Crystal & Space group & System & Functional & Remark & Calculated E_g (direct) [eV] & lab value \\
\hline
1T-TiS2 & - & - & HISS & - & 1.567 & - \\
tetragonal Zr2Pt2GaSb & I-42d, tetragonal & - & HSE06 hybrid DFT & - & 1.429 & - \\
monoclinic SrGa4O7 & C2/c, monoclinic & under uniaxial strain of +0.75% in the [010] direction & SCAN0 & - & 5.333 & - \\
orthorhombic Mg2Cd2HgTe5 & Imm2, orthorhombic & biaxially strained by +1.6% in the (100) plane & ωB97X & doubtful: the k-mesh, or the interpolation on it, may be too coarse & 6.273 & - \\
Li2CdSiSe2Te2 & C2 & - & r2SCAN meta-GGA & - & 2.024 & - \\
rhombohedral ScGeSbSe4 & R3m, rhombohedral & - & HSE06 hybrid DFT & - & 0.463 & - \\
RbSnAs & R3m & - & HSE06 hybrid DFT & - & 0.858 & - \\
tetragonal Li2O & P4_2/mnm, tetragonal & under uniaxial strain of -1.5% in the [100] direction & HSE06 hybrid DFT & - & 5.208 & - \\
tetragonal Zn2SnO4 & I-42m, tetragonal & - & HSE06 hybrid DFT & - & 2.812 & - \\
tetragonal AlGaTe5 & I-4, tetragonal & - & HSE06 hybrid DFT & - & 2.062 & - \\
CsBrF2 & Pnnm & +1% biaxial strain in the (010) plane & GW (G0W0 from HSE06) & - & 8.216 & - \\
orthorhombic BaCdO2 & Pnma, orthorhombic & keeping the SrCdO2 lattice & GGA-PBEsol & - & 1.311 & - \\
orthorhombic Rb4AuCl3 & Cmmm, orthorhombic & - & HSE06 hybrid DFT & - & 3.959 & - \\
tetragonal SrSeO4 & I4_1/a, tetragonal & biaxially strained by -1.5% in the (001) plane & HSE06 hybrid DFT & - & 6.005 & - \\
cubic GeF4 & I-43m, cubic & under 6 GPa pressure & HSE06+D3 & - & 8.052 & - \\
orthorhombic HRhS2 & Pmn2_1, orthorhombic & - & HSE06+D3 & - & 1.749 & - \\
Ca3Cu2Zn2P4 & P-3m1 & -4.5% uniaxial strain along [0001] & GGA-PBEsol & doubtful: the gap is so narrow that the bands may be crossed or inverted & 0.136 & - \\
trigonal Cd3PbSTe3 & P3m1, trigonal & keeping the Cd3HgSTe3 lattice & r2SCAN+SOC & - & 1.070 & - \\
rhombohedral SrHfO3 & R3c, rhombohedral & keeping the CaHfO3 lattice & HSE06 hybrid DFT & - & 5.966 & SrHfO3 (Pnma): band gap 6.1 eV (film, spectroscopic ellipsometry) \\
cubic NbCoSi & F-43m, cubic & - & HLE17 & - & 0.975 & - \\
tetragonal InAlP2 & P-4m2, tetragonal & biaxially strained by +2% in the (001) plane & GGA-PBEsol & - & 1.603 & In0.5Al0.5P (zincblende random alloy, F-43m): smallest direct gap 2.6 eV (film, low-temperature optical absorption) \\
Ba2AgO2Br & R-3m & - & r2SCANh & - & 3.793 & - \\
AgAlO2 & Pna21 & - & DD-r2SCANH & - & 3.710 & - \\
monoclinic RbPBr6 & C2/m, monoclinic & (001) biaxial strain, ε_∥ = +3%, ε_⊥ = 0 & TPSSh & - & 1.532 & - \\